DFT results

We ran r2SCAN on In2AsN [No. 123] (at 4 GPa) and found that its mean density of states in a window of roughly ±0.2 eV centred on EF is 0.391 states/eV per atom and its average vF is 5.242 10⁵ m/s.

When CoInSi [P21/m] is calculated with PBEsol, the V/N is 15.2 Å^3/atom.

As measured, unstrained NiSi (Pnma) has a band gap of 0 eV (a metal, no gap). We ran HSE06 on B20 NiSi [No. 198] (-1% biaxial strain parallel to (001)) and found that its calculated band-gap energy is 0.00 eV.

When HfNiP [No. 187] is calculated with PET-OMAD-S (machine-learned potential), the V/N is 14.1 Å^3/atom.